First-principles data

r²SCAN+SOC run on Ba2 Sc1 Sr1 (P4mm, No. 99) finished: density of states within about 0.2 eV of the Fermi energy = 1.465 states/eV per atom
MACE-MPA-0+D3(BJ) (machine-learned potential) run on tetragonal perovskite PbTiO3 finished: mean atomic volume = 13.5 Å³ per atom; vs experiment: volume = 12.68 Å³/atom (298 K, diffraction)